Calculated properties

WC+SOC gives CsCl-type RuAl an electronic DOS in a window of about ±0.2 eV centered on the Fermi energy of 0.795 states/eV per atom and a Fermi-surface average of v_F of 5.438 10⁵ m/s.

DFT-PBE gives tetragonal Mn2Sb (P4/nmm) (-1.6% biaxial strain in the (001) plane) a volume of 16.2 Å³/atom. As measured, unstrained Mn2Sb (P4/nmm) has a volume of 18.17 Å³/atom (diffraction).

PET-OMAD-S+D3(BJ) (machine-learned potential) predicts that Sb2Se2Te (R-3m) has a wavenumber of the lowest-lying optical phonon at the Brillouin zone centre (negative if imaginary) of 60.94 cm⁻¹.

DFT (LDA) gives MgMn2Se3 (#63) a largest local spin magnetic moment μ_spin of 4.030 Bohr magnetons.